First-principles data

Within MACE-MPA-0 (machine-learned potential), F3Lu (space group No. 221) (+2.4% strain along the [001] axis, no transverse cell relaxation) is found to have an energy difference ΔE with respect to the unstrained lattice of 6.528 meV per atom and a uniaxial stress (tension positive) of 4.389 GPa.
Ge2In (space group No. 139) was studied in DFT (PBEsol), where its ΔEf equals 0.2 eV/atom.
Au8In3Sn (space group No. 160) was studied in optPBE-vdW, where its density of electronic states g(E) within roughly 0.4 eV on either side of the Fermi level equals 0.455 states/eV per atom.
AlBSb2 (space group No. 160) ((10-10) in-plane biaxial strain of +2.25%, no out-of-plane cell relaxation) was studied in TM, where its density of electronic states g(E) within roughly 0.2 eV on either side of the Fermi level equals 0.031 states/eV per atom.
Within EAM (force field), γ-AlTi (space group No. 123) (uniaxial [001] strain of +1%) is found to have a volume per atom of 17 Å^3/atom.
Within DFT (r2SCAN), tetragonal CaO3Ti (space group No. 140) (uniaxial [001] strain of -0.75%) is found to have a volume per atom of 11 Å^3/atom. Experimentally, unstrained CaO3Ti (I4/mcm) has a volume of 11.76 Å³/atom (298 K, diffraction).
Ba2CaS3 (space group No. 164) was studied in DFT (PBEsol), where its GH equals 28.59 GPa, its Hill Young's modulus EH equals 72.11 GPa, its elastic tensor component C11 equals 83.05 GPa, its elastic tensor component C12 equals 29.13 GPa and its elastic tensor component C13 equals 36.61 GPa.
SnGe6Se3Te4 (space group R3m) (+1.5% biaxial strain in the (0001) plane) was studied in rev-vdW-DF2 (remark: doubtful), where its conduction-band effective mass equals 0.18 mₑ.
Within AM05, stannite Cu2HgSe4Sn ((001) in-plane biaxial strain of -1%) is found to have an energy difference ΔE with respect to the unstrained lattice of 0.875 meV per atom and a mean in-plane stress σ∥ (positive = tensile) of -0.556 GPa.
GeHfO3 (space group No. 221) was studied in hybrid DFT (HSE06) (remark: doubtful), where its harmonic mean of the directional hole effective masses equals 1.509 mₑ.
Within DFT (r2SCAN), Al2SSe2 (space group Immm) is found to have a volume per atom of 20 Å^3/atom.
Within rVV10, C8H8O2S2 (space group P-1) is found to have a conduction-band effective mass of 2.96 mₑ.
Within HISS, Nb2Se3 (space group No. 11) (applied [001]–[010] shear of +4.5%) is found to have a density of electronic states g(E) within roughly 0.2 eV on either side of the Fermi level of 0.253 states/eV per atom, an energy difference ΔE with respect to the unstrained lattice of 6.996 meV per atom and a shear stress component of 2.388 GPa.
Within DFT (r2SCAN), C3Hf2Ru2 (space group No. 12) (uniaxial [001] strain of +0.75%) is found to have a distance from hafnium to the furthest atom in its first coordination sphere of 2.310 Å and a mean ε_trans of -0.205 %.
Cu2SiTe4Zn (space group No. 39) was studied in DFT (r2SCAN), where its median optical excitation energy equals 3.574 eV and its relative energy vs. I-42m ordering equals 3.620 meV per atom.
Within HISS, Al2C2CrTa3 (space group No. 156) is found to have a lowest optical phonon frequency at Γ (imaginary shown as negative) of 76.28 cm^-1.
Within MACE-MPA-0 (machine-learned potential), LuOPZn (space group No. 166) (uniaxial [0001] strain of -2.4%) is found to have a volume per atom of 16 Å^3/atom.
GdH2I4La (space group No. 12) was studied in rVV10, where its magnetic moment per atom equals 0.9 μB per atom.
La6AgAuO12 (space group C2/m) (-3% biaxial strain in the (001) plane) was studied in hybrid DFT (HSE06), where its unit-cell edge length a equals 7.679 Å, its unit cell dimension b equals 11.12 Å, its unit-cell parameter c equals 7.410 Å, its mass density equals 7.340 g cm⁻³, its average distance from each atom to its closest neighbor equals 2.156 Å and its shortest bond length from Ag to its first coordination sphere equals 1.972 Å.
Within DFT (r2SCAN), AuEuGeZn2 (space group No. 107) is found to have a Debye characteristic temperature from elastic data of 243.6 K.
ordered Ga0.375Al0.625N (space group No. 1) (P1 configuration, 50% heteroatomic pairs) was studied in SevenNet-0+D3(BJ) (machine-learned potential), where its volume per atom equals 11 Å^3/atom.
Within DFT (r2SCAN), HfMo6P4 (space group P-6m2) (at 3 GPa) is found to have a ΔV/V of -1.219 %.
Within hybrid DFT (HSE06), Mg2NiO4 (space group No. 74) is found to have a calculated minimum vertical band gap of 2.152 eV.
Y5Sc3Sb8 (space group R-3m) was studied in MACE-MPA-0 (machine-learned potential), where its elastic tensor component C44 equals 49.61 GPa, its Poisson's ratio (Hill) equals 0.245, its longitudinal sound velocity vl (polycrystalline) equals 4.408 km/s, its transverse wave speed cT in a polycrystalline solid equals 2.562 km/s and its Debye characteristic temperature from elastic data equals 277.7 K.